Calculated properties

| Compound | Space group | Case | Method | Remark | Ionization potential [eV] | experiment |
|---|---|---|---|---|---|---|
| alpha-quartz SiO2 | P3121 | (0001) surface plane, 7.3 Å film | r2SCAN | - | 8.9 | SiO2 (amorphous): ionisation energy = 9.4 eV |
| WSeTe | P-3m1 | sheet, 3 layers | PBE | doubtful | 4.1 | - |
| 1T-HfSe2 | P-3m1 | sheet, 2 layers | PBE+D3(BJ) | - | 5.4 | - |
| In4AlGaSe6 | - | sheet | PBE+D3 | doubtful | 5.8 | - |
| InGaSeTe | R3m | sheet, 2 layers | PBE+D3(BJ) | doubtful | 4.8 | - |
| ZrTiO4 | I-4m2 | (100) surface plane, 7.8 Å film | PBE | - | 6.8 | - |
| Ga2TeSe | R3m | sheet, 4 layers | PBE+D3(BJ) | doubtful | 4.3 | - |
| LiZnP | F-43m | (110) surface plane, 18.3 Å film | PBE | - | 4.1 | - |
| CaFCl | P63/mmc | (11-20) surface plane, 3.9 Å film | revPBE | - | 8.0 | - |
| ZnPS3 | C2/m | sheet, 2 layers | r²SCAN+rVV10 | - | 6.3 | - |
| HgLiTe | Pnma | (100) surface plane, 7.8 Å film | PBE | - | 4.3 | - |
| WS2 | - | sheet | PBEsol+SOC | - | 5.5 | - |
| Hf2ZrS4Se2 | C2/m | sheet, 2 layers | r²SCAN+D3(BJ) | - | 6.3 | - |
| wurtzite CdTe | P63mc | (10-10) surface, 15.9 Å film | PBE0@PBE | - | 6.1 | CdTe (phase not stated): ionisation energy = 5.78 eV (photothreshold) |
| BiSb3Se2S2Te2 | - | sheet | PBE | - | 5.8 | - |
| Cs2TiCl3Br3 | R3m | (11-20) surface plane, 3.7 Å film | r²SCAN+rVV10 | - | 6.7 | - |
| ZrO2 | Pca21 | (100) surface plane, 10.6 Å film | LDA | doubtful | 7.7 | - |
| GeSb2STe3 | - | sheet | PBEsol | doubtful | 4.9 | - |
| thortveitite-type Y2Si2O7 | - | (110) surface plane, 5.4 Å film | PBEsol | - | 6.1 | - |
| WMoTe4 | Cm | sheet, 2 layers | PBE0@PBE | doubtful | 5.2 | - |
| rock-salt BaTe | Fm-3m | (110) surface, 19.7 Å film | PBEsol | - | 4.0 | BaTe (cubic, Fm-3m): ionisation energy = 4.8 eV (298 K, photoelectric threshold) |
| HfSSe | - | sheet | PBEsol | - | 5.7 | - |
| CdHgS2 | R3m | (11-20) surface plane, 6.2 Å film | HSE06@PBE | - | 6.3 | - |
| InGa2Al2Sb5 | R3m | (11-20) surface plane, 6.7 Å film | PBE | - | 4.7 | - |
| orthorhombic GeSe | - | sheet, 1 layer | HSE06@PBE | - | 4.7 | GeSe (orthorhombic (GeS-type, Pnma)): ionisation energy = 5.47 eV (photoemission) |
| Zn5S3Se2 | C2 | (100) surface plane, 17.3 Å film | LDA | - | 5.7 | - |
| RbNaClI | P4mm | (110) surface plane, 12.9 Å film | HSE06@PBE | - | 6.4 | - |
| Y2ScInN4 | I4/mmm | (100) surface plane, 11.9 Å film | LDA | - | 3.6 | - |
| MoSeS | Pm | sheet, 2 layers | PBEsol | doubtful | 5.1 | - |
| wurtzite MgSe | P63mc | (11-20) surface plane, 10.5 Å film | PBEsol+D3 | - | 6.2 | - |
| LiAgF4 | P21/c | (001) surface plane, 8.1 Å film | rev-vdW-DF2 | - | 9.4 | - |
| cubic diamond (C) | - | (110) surface plane, 7.5 Å film, hydrogen-capped | BLYP | - | 3.3 | - |